DFT results

trigonal ordered ZnS₀.₆₂₅Se₀.₃₇₅ (P3m1) / DFT-PBEsol / atomic volume 20.4 A^3/atom
orthorhombic SrPbHfTiO₆ (Pmm2), -2.4% uniaxial strain along [100] / DFT-PBE / directional harmonic mean hole mass ⟨1/mh*⟩⁻¹ 0.512 m0
orthorhombic HfZrGe₂O₈ (Cmm2) / DFT-PBE / directional harmonic mean hole mass ⟨1/mh*⟩⁻¹ 2.014 m0
tetragonal B₂NAs (P-4m2), -0.5% biaxial strain in the (110) plane / DFT (r2SCAN) / lowest ω_opt(Γ) (< 0 if imaginary) 317.5 1/cm
Pb4HfZrSn2O12 (Amm2), +1% biaxial strain in the (100) plane, other dimensions held / DFT (r2SCAN) (remark: doubtful: it includes the strain energy of another functional's geometry) / strain-induced change in total energy 1.249 meV per atom
TaSbO5 (Pm) / DFT (LDA) / ΔHf -2.39 eV atom⁻¹
Cs3Ag2Cl5 (P4/mmm) / PET-MAD-S 1.6 (machine-learned potential) / ΔHf -1.46 eV atom⁻¹
tetragonal HfZrTiSiO₈ (I-4m2), -0.8% biaxial strain in the (001) plane / CHGNet 0.3.0 (machine-learned potential) / atomic volume 11.7 A^3/atom
hexagonal ScCo₄Si (P-6m2), +2.4% biaxial strain in the (0001) plane, other dimensions held / PET-OMat-S (machine-learned potential) / strain-induced change in total energy 13.86 meV per atom / direction-averaged in-plane stress σip (positive for tension) 6.846 GPa
1T-PtSe₂ (P-3m1) / PBE+D3(BJ) / DOS within ~0.2 eV of EF 0.245 states/eV per atom / average Fermi velocity 4.599 10⁵ m/s / G_Hill 43.76 GPa / Hill-averaged Young's modulus 108.7 GPa / stiffness matrix element C11 192.4 GPa / stiffness matrix element C12 61.76 GPa
monoclinic ordered Hf₀.₅Ti₀.₅O₂ (Pc) / DFT-PBE / ΔHf -3.22 eV atom⁻¹; vs observed: HfTiO4 (orthorhombic alpha-PbO2 type, disordered, Pbcn): formation enthalpy -2034 kJ/mol, or -3.513 eV/atom (powder, 298 K, oxide-melt solution calorimetry with tabulated oxide enthalpies)
NaAg4CrO4 (Pmmn) / DFT (r2SCAN) / net magnetic moment μ 0.28 μ_B/atom
monoclinic Sn₂Pt₂S₇Se (Cm), +3% uniaxial strain along [100] / r2SCAN+rVV10 / CBM effective mass 0.57 m0
fcc Ca (Fm-3m), -1% uniaxial strain along [001] / RPBE / atomic volume 44.3 A^3/atom; vs observed: unstrained Ca (Fm-3m): volume 43.63 Å³/atom (299 K, diffraction)
tetragonal Al₄SbAs₂P (P-42m) / PET-OMat-S (machine-learned potential) / atomic volume 24.4 A^3/atom
monoclinic Ge₆SeTe₅ (Cm), +2% biaxial strain in the (001) plane / GW (G0W0 from PBE) / calculated band gap 0.44 eV